Formula  Space group  Case  Functional  Result  observed
Mg$_4$MnPd$_{15}$  P4/mmm, #123  -  r2SCAN  density ρ 9.60 g/cm^3; energy relative to competing phases 7 meV/atom; E$_{coh}$ 4.02 eV per atom; density of states at the Fermi energy 0.89 per eV per atom  -
Sc$_3$InS$_6$  R3, #146  -  r²SCAN+rVV10  density ρ 3.45 g/cm^3; energy relative to competing phases 41 meV/atom; E$_{coh}$ 5.19 eV per atom  -
SrGdRh$_4$  F$\bar{4}$3m, #216  -  r2SCAN  minimum anti-site pair energy -0.21 eV  -
Ta$_2$Pd$_9$Ag(001) surface  P4/mmm, #123  -  r2SCAN  surface energy 1.5 J m-2  -
Bi$_8$In$_3$Nb$_4$WO$_{28}$  P1, #1  -  r2SCAN  net magnetization 0.0 μB per atom  -
HfMoSb$_4$  Cm, #8  -  r²SCANh  E$_{form}$ -0.3 eV per atom  -
W$_3$Mn$_3$B$_4$  Amm2, #38  -  r2SCAN  density ρ 12.29 g/cm^3; energy relative to competing phases 13 meV/atom; E$_{coh}$ 6.24 eV per atom; density of states at the Fermi energy 0.29 per eV per atom  -
anti-Ruddlesden–Popper Ca4As2O  I4/mmm  -  an optimally tuned hybrid (PBE-based, with a spin-orbit correction)  calculated energy difference ΔE$_g$ between the smallest direct and fundamental band gaps using the optimally tuned (OT) hybrid 0.27 eV  -
SnIrSe(001) surface  Pbca, #61  -  r2SCAN  surface energy 1.1 J m-2  -
ZrRh3B  Pm-3m  -  r2SCAN  density ρ 9.82 g/cm^3; energy relative to competing phases 36 meV/atom; E$_{coh}$ 6.44 eV per atom; density of states at the Fermi energy 0.02 per eV per atom  -
BaCaTe$_2$  R$\bar{3}$m, #166  -  r²SCAN+rVV10  density ρ 4.82 g/cm^3; energy relative to competing phases 25 meV/atom; E$_{coh}$ 4.36 eV per atom  -
chalcopyrite magnesium germanium phosphide  -  -  r2SCAN  density ρ 2.99 g/cm^3; energy relative to competing phases 5 meV/atom; E$_{coh}$ 3.50 eV per atom  MgGeP2 (sphalerite, F-43m): density 2.92 g/cm³ (298 K, X-ray)
TiNbSbO6  P-1  -  r²SCANh  calculated smallest valence-to-conduction band separation at the same k-point 3.30 eV; calculated electronic band gap E$_g$ with SOC included 3.29 eV; density ρ 5.42 g/cm^3; energy relative to competing phases 7 meV/atom  -
CsCl-type DyAl(110) surface  -  -  r2SCAN  surface energy 1.2 J m-2  -
HfTiC2  R-3m  pH: 7  a Pourbaix diagram (r²SCAN, with tabulated energies of ions and oxides)  thermodynamic driving force for aqueous decomposition at pH 7 and a potential of 1.23 V 6.34 eV per atom; proportion of atoms other than O and H forming aqueous or gaseous species at 1.23 V and pH 7 50 %; volume of oxygen-bearing solid decomposition products relative to the original volume at 1.23 V and pH 7 1.5  -
BaTi$_6$O$_{13}$ (barium hexatitanate)  P$\bar{1}$, #2  -  HSE06  calculated E$_{gap}$ 4.4 eV  -
KAu$_2$Sn  Pnma, #62  -  r2SCAN  E$_{form}$ -0.3 eV per atom  -
Ba$_3$Ti$_3$O$_8$  Cmmm, #65  -  r2SCAN  E$_{form}$ -3.2 eV per atom  -
Fe4Al3  P1  -  r²SCAN, from the Fermi surface  average plasma frequency 1.45 eV  -
Pd$_{20}$Sb$_7$(11$\bar{2}$0) surface  R$\bar{3}$, #148  -  r²SCAN+rVV10  work function 4.7 eV  -
LaO(O$_2$)  Cmcm, #63  (010) slab  r2SCAN  ionization energy 5.4 eV  -
Y5AsSe4  Immm  -  a learned potential, at 300 K with vibrations, on a structure that the potential relaxed and DFT didn't  V(300 K) from an ML potential including phonons 23.60 Å3/atom  -
Gd12Nb3SbO28  C2/m  -  HSE06  calculated electronic band gap E$_g$ with SOC included 4.31 eV  -
MgVSi$_2$O$_6$  C2/c, #15  -  r²SCAN+U  density ρ 3.41 g/cm^3; energy relative to competing phases 21 meV/atom  -